{"compound": "LaSc3As4Se4", "space_group": "Pm", "system": "+0.75% biaxial strain in the (010) plane", "method": "DFT-PBEsol", "volume [Å³/atom]": 20.7}
{"compound": "orthorhombic LaMnGe", "space_group": "Pmmn, orthorhombic", "system": "↑↑↓↓ spin order", "method": "DFT (r2SCAN)", "remark": "doubtful", "volume [Å³/atom]": 22.9}
{"compound": "rhombohedral NiGeO3", "space_group": "R32, rhombohedral", "system": "R32 atomic arrangement with 88% mixed pairs", "method": "rigid-ion Morse (force field)", "remark": "not the ground state", "volume [Å³/atom]": 9.6}
{"compound": "orthorhombic germanium(II) selenide", "system": "uniaxially strained by +1.5% along [010]", "experimental value": "unstrained GeSe (Pnma): volume 22.91 Å³/atom (diffraction)", "method": "r2SCAN+rVV10", "volume [Å³/atom]": 23.7}
{"compound": "trigonal Zr2TiVS8", "space_group": "P-3m1, trigonal", "system": "at a pressure of 1 GPa", "method": "r2SCAN+D3(BJ)", "volume [Å³/atom]": 19.9}
{"compound": "tetragonal Nb2Sn", "space_group": "I4/mmm, tetragonal", "method": "DFT (r2SCAN)", "volume [Å³/atom]": 19.1}
{"compound": "monoclinic PdNb2S6", "space_group": "C2/m, monoclinic", "system": "uniaxially strained by +2% along [010]", "method": "rVV10", "volume [Å³/atom]": 20.2}
{"compound": "orthorhombic Zr2TiNi2Si3", "space_group": "Cmc2_1, orthorhombic", "method": "DFT-PBEsol", "volume [Å³/atom]": 14.6}
{"compound": "monoclinic Zr2NiS4", "space_group": "Cm, monoclinic", "system": "uniaxially strained by -3% along [010]", "method": "DFT-PBEsol", "volume [Å³/atom]": 18.3}
{"compound": "C18H12N2S2", "space_group": "P-1", "system": "at 2 GPa", "method": "BEEF-vdW", "volume [Å³/atom]": 10.2}
{"compound": "tetragonal ScRhGaAl4", "space_group": "P4/mmm, tetragonal", "method": "DFT (r2SCAN)", "volume [Å³/atom]": 16.8}
{"compound": "tetragonal MgNa2SnS4", "space_group": "I-4, tetragonal", "method": "DFT (r2SCAN)", "volume [Å³/atom]": 25.6}
{"compound": "tetragonal Hf4TaN4", "space_group": "I4/m, tetragonal", "method": "DFT-PBEsol", "volume [Å³/atom]": 12.3}
{"compound": "hexagonal Cu3Sn", "space_group": "P6_3/mmc, hexagonal", "experimental value": "Cu3Sn (Cmcm): volume 14.29 Å³/atom (293 K, diffraction)", "method": "SevenNet-l3i5 (machine-learned potential)", "volume [Å³/atom]": 14.5}
{"compound": "orthorhombic Pt8Cu3AgGa4", "space_group": "Immm, orthorhombic", "method": "CHGNet 0.3.0 (machine-learned potential)", "volume [Å³/atom]": 14.7}
{"compound": "monoclinic Mn2Ag5Ga", "space_group": "P2/m, monoclinic", "method": "DFT (r2SCAN)", "volume [Å³/atom]": 16.8}
{"compound": "Hf4FeZn3", "space_group": "P4/mmm", "system": "spins alternating (001) planes", "method": "DFT (r2SCAN)", "volume [Å³/atom]": 17.3}
{"compound": "C6Cl2N2S4", "space_group": "P21/c", "system": "-1.2% biaxial strain in the (001) plane", "experimental value": "unstrained C6Cl2N2S4 (P21/c): volume 16.90 Å³/atom (293 K, diffraction)", "method": "PET-OMat-S+D3(BJ) (machine-learned potential)", "volume [Å³/atom]": 16.2}
{"compound": "tetragonal Cu5WSi4", "space_group": "P4/mmm, tetragonal", "method": "DFT (r2SCAN)", "volume [Å³/atom]": 12.9}
{"compound": "monoclinic In2GaSb3", "space_group": "C2/m, monoclinic", "system": "C2/m ordering", "method": "DFT-PBEsol", "volume [Å³/atom]": 26.0}
{"compound": "tetragonal Ga3BP4", "space_group": "I-42m, tetragonal", "system": "Fmm2 ordering", "method": "DFT (r2SCAN)", "volume [Å³/atom]": 17.8}
{"compound": "Ca2La2Pd2CuAg", "space_group": "Cm", "system": "at 0.5 GPa", "method": "hybrid DFT (HSE06)", "volume [Å³/atom]": 25.7}
{"compound": "monoclinic Ti4CoNi3Si4", "space_group": "Pm, monoclinic", "method": "PET-OMat-S (machine-learned potential)", "volume [Å³/atom]": 13.1}
{"compound": "tetragonal Ru6CoNi3", "space_group": "P4mm, tetragonal", "method": "DFT-PBEsol", "volume [Å³/atom]": 12.2}
{"compound": "monoclinic indium(II) selenide (InSe)", "space_group": "C2/m, monoclinic", "system": "uniaxially strained by -2% along [100]", "method": "r2SCAN+D3(BJ)", "remark": "doubtful: it relaxed to a cell whose proportions differ from the given one's by over 8%", "volume [Å³/atom]": 27.1}
{"compound": "hexagonal Rb2NaP", "space_group": "P6_3/mmc, hexagonal", "method": "BLYP+D3(BJ)", "volume [Å³/atom]": 31.9}
{"compound": "Pd5NiGe4", "space_group": "Pm", "system": "-0.75% uniaxial strain along [100]", "method": "hybrid DFT (HSE06)", "volume [Å³/atom]": 15.3}
{"compound": "cubic Ca6Al2O", "space_group": "Fm-3m, cubic", "method": "DFT-PBEsol", "volume [Å³/atom]": 25.9}
{"compound": "orthorhombic K2PbI4", "space_group": "Imma, orthorhombic", "method": "BEEF-vdW", "volume [Å³/atom]": 46.6}
{"compound": "tetragonal YNbO4", "space_group": "I41/a", "system": "+2% biaxial strain in the (001) plane", "experimental value": "unstrained YNbO4 (C2/c): volume 12.22 Å³/atom (diffraction)", "method": "DFT (r2SCAN)", "volume [Å³/atom]": 12.7}
{"compound": "Ge5Se7", "space_group": "C2/m", "method": "DFT-PBEsol", "volume [Å³/atom]": 22.0}
{"compound": "tetragonal TiNi4Cu5", "space_group": "P4/mmm, tetragonal", "method": "DFT-PBEsol", "volume [Å³/atom]": 11.4}